First-principles data

ordered Pb2Hf0.5Zr0.5SnO6 (space group Amm2) was studied in MACE-MPA-0+D3(BJ) (machine-learned potential) (remark: doubtful: the cell and its end members may not have kept one structure), where its energy relative to the composition-weighted average of Pb2ZrSnO6 and Pb2HfSnO6 in their Pmm2 forms equals 0.596 meV atom⁻¹. Within PBE+D3(BJ), a nanosheet of 2H-WSSe (1 layer) (remark: doubtful) is found to have a conduction band minimum below the vacuum level of 3.23 eV. Pd6ZnAl (space group P4/mmm) was studied in PET-OMat-S (machine-learned potential), where its average volume per atom equals 14.9 Å^3/atom. Within DFT-PBEsol, the (010) AgSe surface (space group C2/c) (4.1 Å film) is found to have an electronic DOS g(EF) of 1.343 states/eV per atom. Within PBE0@PBE, a nanosheet of Sb2S3 is found to have a calculated band gap of 2.47 eV. GaAl5 (space group C2/m) was studied in DFT-PBE (remark: doubtful: it includes the strain energy of another functional's geometry), where its enthalpy of formation equals 0.01 eV per atom. A nanosheet of WS3 (space group P4/ncc) (1 layer) was studied in PET-OMat-S+D3(BJ) (machine-learned potential), where its cleavage energy Ecl equals 0.39 J/m^2. Within HSE06@PBE, a nanosheet of CdCl2 (space group P-4m2) (2 layers) is found to have a calculated lowest direct band-gap energy E_dir of 4.651 eV. In the lab, bulk CdCl2 (R-3m) shows a band gap of 6.4 eV (single crystal, near-normal-incidence reflectance).